trigonal PdAu2AgIn intermetallic in P3m1
functional: r2SCAN meta-GGA
formation energy: -0.16 eV atom⁻¹

tetragonal silver zinc aluminum selenide AgZn2AlSe4 in I-42m
functional: r2SCAN meta-GGA
formation energy: -0.78 eV atom⁻¹

Lu4S3O4 in Amm2
functional: HSE06 hybrid DFT
formation energy: -2.98 eV atom⁻¹

orthorhombic GeSi3C3Sn in Pmm2
functional: SCAN
remark: doubtful: it includes the strain energy of another functional's geometry
formation energy: 0.13 eV atom⁻¹

orthorhombic ordered Ba0.25Sr0.5Ca0.25O in Cmmm
functional: r2SCAN meta-GGA
formation energy: -2.93 eV atom⁻¹

TaMo2Si2C5 in P3m1
functional: HSE06 hybrid DFT
formation energy: 0.19 eV atom⁻¹

Cd4Mg2Se5Te in Cm
functional: DFT (PBEsol)
formation energy: -0.72 eV atom⁻¹

rhombohedral copper nickel germanide CuNiGe4 in R-3m
functional: DFT-LDA
formation energy: 0.01 eV atom⁻¹

orthorhombic Ru3AuAl4 intermetallic in Pmmm
functional: PET-MAD-S 1.6 (machine-learned potential)
formation energy: -0.73 eV atom⁻¹

orthorhombic ordered In0.25Ga0.75As in Amm2
functional: PET-OMAD-S+D3(BJ) (machine-learned potential)
formation energy: -0.21 eV atom⁻¹

orthorhombic InBNP in Pmc2_1
functional: MACE-MPA-0 (machine-learned potential)
formation energy: -0.11 eV atom⁻¹

Mg3NBi in Pm-3m
functional: HSE06 hybrid DFT
remark: doubtful: it includes the strain energy of another functional's geometry
formation energy: -0.59 eV atom⁻¹

orthorhombic In5GaP4Sb2 in C222
functional: HSE06 hybrid DFT
formation energy: -0.26 eV atom⁻¹

monoclinic ordered Mg0.25Zn0.75Se0.5Te0.5 in Pm
functional: BEEF-vdW
formation energy: -0.71 eV atom⁻¹

monoclinic ordered Mg0.2Zn0.8Se0.2S0.4Te0.4 in Cm
functional: r2SCAN meta-GGA
formation energy: -0.89 eV atom⁻¹

cubic Na2Pt intermetallic in Fm-3m
functional: DFT-LDA
formation energy: 0.20 eV atom⁻¹

rhombohedral tungsten ruthenium carbide WRu3C4 in R3m
functional: r2SCAN+D3(BJ)
formation energy: 0.46 eV atom⁻¹

cubic CsAsN2 in Fd-3m
functional: HSE06 hybrid DFT
formation energy: 0.33 eV atom⁻¹

rhombohedral ZnLa2SiO6 in R-3
functional: LAK
formation energy: -3.18 eV atom⁻¹

trigonal potassium rhodium telluride KRhTe2 in P-3m1
functional: r2SCAN+D3(BJ)-ATM
formation energy: -0.76 eV atom⁻¹

monoclinic ordered Ba0.875Sr0.125Si2 in Pm
functional: vdW-DF3-opt1
remark: doubtful: it includes the strain energy of another functional's geometry
formation energy: -0.40 eV atom⁻¹

orthorhombic barium scandium copper selenide BaScCuSe3 in Cmcm
functional: AM05
remark: doubtful: it includes the strain energy of another functional's geometry
formation energy: -1.49 eV atom⁻¹

ferroelectric LiNbO3 in R3c
functional: SevenNet-l3i5 (machine-learned potential)
formation energy: -2.48 eV atom⁻¹
observed: formation enthalpy -1342 kJ/mol, or -2.782 eV/atom (rhombohedral, powder, 298 K, oxide melt solution calorimetry with thermochemical cycle)

rhombohedral LiSnBi intermetallic in R-3m
functional: mBEEF
formation energy: -0.18 eV atom⁻¹

hexagonal scandium sulfide ScS in P6_3/mmc
functional: r2SCAN+rVV10
remark: doubtful: it includes the strain energy of another functional's geometry
formation energy: -2.15 eV atom⁻¹
observed: ScS (Fm-3m): formation enthalpy -413 kJ/mol (powder, 298 K, mass-loss Knudsen effusion)

Ba2SrCaAu in P4/mmm
functional: r2SCAN meta-GGA
formation energy: -0.34 eV atom⁻¹

KNa2SbO4 in I-42m
functional: r2SCAN+D3(BJ)
formation energy: -1.79 eV atom⁻¹

rhombohedral ordered ScAsS0.5Te2.5 in R3m
functional: DFT-LDA
remark: doubtful: it includes the strain energy of another functional's geometry
formation energy: -0.72 eV atom⁻¹

tetragonal ordered HgSn0.5Ge0.5As2 in I-42m
functional: AM05
formation energy: 0.03 eV atom⁻¹

IrInS in Pmn21
functional: AM05
formation energy: -0.27 eV atom⁻¹

TiPd2Cd in P4/mmm
functional: DFT (PBEsol)
formation energy: -0.52 eV atom⁻¹

tetragonal CaAu2Sn2 intermetallic in I4/mmm
functional: HSE06 hybrid DFT
formation energy: -0.42 eV atom⁻¹